{"formula": "In", "sg": "Fm-3m", "measured": "In (I4/mmm): volume 26.02 Å³/atom (diffraction)", "xc": "LDA", "volume [Å³/atom]": 24.8}
{"formula": "tetragonal BaTiO3", "sg": "P4mm", "case": "-2% uniaxial strain along [001]", "measured": "unstrained BaTiO3 (P4mm): volume 12.86 Å³/atom (diffraction)", "xc": "PBEsol", "volume [Å³/atom]": 12.6}
{"formula": "TaWMo2S8", "sg": "Imm2", "case": "+1.2% biaxial strain in the (010) plane", "xc": "PBE+D3(BJ)", "volume [Å³/atom]": 18.0}
{"formula": "BaSi2", "sg": "P6/mmm", "measured": "volume 26.87 Å³/atom (diffraction)", "xc": "PBE+D3(BJ)", "volume [Å³/atom]": 24.4}
{"formula": "InMo3Te3", "sg": "P63/m", "case": "+3% isotropic strain within the (0001) plane", "xc": "PET-OMAD-S (machine-learned potential)", "volume [Å³/atom]": 26.1}
{"formula": "NbWCN", "sg": "Pmm2", "case": "-4.5% biaxial strain in the (010) plane", "xc": "rev-vdW-DF2", "volume [Å³/atom]": 10.1}
{"formula": "GeSiO4", "sg": "P21", "case": "uniaxially strained by +0.5% along [100]", "xc": "PBEsol", "volume [Å³/atom]": 15.7}
{"formula": "Ge3Si3N8", "sg": "Pm", "xc": "MACE-MPA-0 (machine-learned potential)", "volume [Å³/atom]": 11.6}
{"formula": "HfAs", "sg": "Fm-3m", "xc": "r2SCAN", "volume [Å³/atom]": 19.6}
{"formula": "Hg3S2Se", "sg": "I-4m2", "xc": "SCAN", "volume [Å³/atom]": 26.8}
{"formula": "rock-salt ScSb", "measured": "volume 25.14 Å³/atom (diffraction)", "xc": "revPBE", "volume [Å³/atom]": 25.9}
{"formula": "Ba2TiZrO6", "sg": "Fm-3m", "xc": "SevenNet-l3i5 (machine-learned potential)", "volume [Å³/atom]": 14.2}